Sc₆AsS₅ in C2/m, monoclinic, interstitial He; DFT (r2SCAN); binding energy E_b of one inserted He atom -2.37 eV; lattice volume expansion due to a single helium interstitial 9.3 Å³; He-induced change in net cell magnetic moment (one atom added) 0.00 Bohr magnetons
LiCa₂CeSeS₃ in Cmcm, orthorhombic; DFT (r2SCAN) (remark: the magnetic order is undecided); total magnetic moment per atom 0.0 μB per atom
NaSnOF₃ in P2₁/c, monoclinic; hybrid DFT (HSE06); average volume per atom 14 A^3/atom
WCoIr2 in Cmcm; DFT (r2SCAN); shear modulus of elasticity 157 GPa; Young's modulus 405 GPa
Sr₅O₄ in P4/nmm, tetragonal; r²SCAN+rVV10; average volume per atom 20 A^3/atom
Ni₂BeSi in Pmn2₁, orthorhombic, interstitial H; DFT (r2SCAN); binding energy E_b of one inserted H atom -0.73 eV; lattice volume expansion due to a single hydrogen interstitial 3.2 Å³; H-induced change in net cell magnetic moment (one atom added) 0.00 Bohr magnetons
Cu6Al19Se32 in P-42m; DFT (r2SCAN); shear modulus of elasticity 26 GPa; Young's modulus 66 GPa
Zn₄VS₅ in P1, triclinic; DFT (r2SCAN); calculated density 3.93 g cm⁻³; signed distance to the hull of all other phases (positive above) 130 meV per atom; cohesive energy E_c 3.45 eV atom⁻¹
Ca16Ti15TeO48 in P1; r²SCANh; calculated density 4.16 g cm⁻³; signed distance to the hull of all other phases (positive above) 28 meV per atom
MgIr₂O₆ in P4₂/mnm, tetragonal; DFT (r2SCAN); calculated density 8.84 g cm⁻³; signed distance to the hull of all other phases (positive above) -52 meV per atom; cohesive energy E_c 5.02 eV atom⁻¹; Fermi-level density of states 0.22 per eV per atom
MnCo₂Ir₇ in Pm, monoclinic, (001)-oriented surface, slab: large; RPBE; nitrogen adsorption energy calculated with the RPBE functional -0.02 eV; oxygen adsorption energy calculated with the RPBE functional 0.89 eV; RPBE adsorption energy difference E_ads(N) − E_ads(O) -0.91 eV
Hf₆Zr₂Si₇S₃ in Cmcm, orthorhombic; DFT (r2SCAN); calculated density 8.33 g cm⁻³; signed distance to the hull of all other phases (positive above) 24 meV per atom; cohesive energy E_c 6.16 eV atom⁻¹; Fermi-level density of states 0.25 per eV per atom
LuNb₃O₆ in R3̄, rhombohedral; DFT (r2SCAN); site magnetic moment (max.) 0.11 Bohr magnetons; saturation magnetic polarisation J_s 0.00 T; min(E_non-FM) − E_FM -11 meV per magnetic atom
yttrium oxytungstate (Y₂WO₆) in P4₂/mnm, tetragonal; DFT (r2SCAN); average volume per atom 14 A^3/atom; vs experimental value: Y2WO6 (P212121): volume 12.98 Å³/atom (diffraction)
CsY₂Zr₂NbN₆ in P3̄m1, trigonal; r²SCAN+rVV10; ΔH_f -1.6 eV atom⁻¹
NaGa3Ge in P4/mmm, (001) surface; DFT (r2SCAN); surface energy γ 0.6 J m⁻²